Simulation summary

formula, symmetry, system, method, remark, result, measured
SiGe, Pmma, -1.2% biaxial strain in the (100) plane, Tersoff (force field), -, atomic volume 20.9 Å³ per atom, -
GaB3N2As2, #25, under 2 GPa pressure, DFT (LDA), -, atomic volume 12.7 Å³ per atom, -
SnTi3O8, #81, -, r2SCANh, -, calculated minimum direct band gap 5.053 eV, -
ordered Ga0.5Al0.5P, #160, under 3 GPa pressure, DFT-PBEsol, -, atomic volume 19.6 Å³ per atom, -
BiSbSeTe2, #1, shear strain of +2.25% between the [100] and [001] directions, r2SCAN+rVV10, -, calculated minimum direct band gap 0.390 eV, -
Cs2TeCl3Br3, #160, -, DFT-PBE, -, atomic volume 36.9 Å³ per atom, -
VMo3C2, #7, "(001) biaxial strain, ε = -1%", DFT (LDA), -, electronic density of states near the Fermi level (within about 0.4 eV) 0.565 states/eV per atom, -
La2YScO6, #156, -, DFT-PBE, doubtful, harmonic average of the effective mass of holes over crystal directions 3.986 m0, -
ZrIr4Zn, #216, under 1.5 GPa pressure, MACE-MPA-0 (machine-learned potential), -, atomic volume 16.3 Å³ per atom, -
2H-germanium, -, shear strain of +3.6% between the [11-20] and [0001] directions, GFN1-xTB (tight binding), -, strain energy 2.649 meV atom⁻¹; shear component of the stress tensor 0.970 GPa, -
Sc2GaAlO6, Cm, -1% uniaxial strain along [010], MACE-MPA-0 (machine-learned potential), -, strain energy 0.947 meV atom⁻¹; stress along the uniaxial loading direction (positive for tension) -2.700 GPa, -
Cu2InAlO4, #164, -, SevenNet-l3i5 (machine-learned potential), without LO-TO splitting, highest optical phonon frequency at Γ 741 cm^-1, -
Ag4TeO5, P-1, "+2% biaxial strain in the (010) plane, other dimensions held", DFT-PBEsol, -, calculated energy band gap 0.00 eV, -
PbZnS2, P3m1, -, SCAN, -, harmonic average of the effective mass of holes over crystal directions 0.607 m0, -
V2AgB2, #63, -, DFT-PBE, -, atomic volume 10.9 Å³ per atom, -
Ba2CaOsO6, Fm-3m, at 3 GPa, DFT-PBE, -, a-axis lattice constant 8.370 Å; mass per unit volume 6.807 g/cm3; mean nearest-neighbour (NN) spacing 2.172 Å; minimum distance from Ca to its nearest neighbors 2.251 Å; first-shell Ca bond distance (max.) 2.251 Å; relative volume change -2.497 %, Ba2CaOsO6 (Fm-3m) at ambient pressure: a = 8.359 Å (diffraction)